GdTe3 (Cmcm): calculated and measured properties

Formation energy
- calculated, rVV10: -0.931 eV/atom
- calculated, optB86b-vdW: -0.991 eV/atom
- calculated, r2SCAN+rVV10: -1.091 eV/atom
- calculated, optB88-vdW: -0.985 eV/atom
- experiment: -385.9 kJ/mol, or -0.9999 eV/atom (formation enthalpy, 298 K, EMF of concentration cells against a GdTe electrode)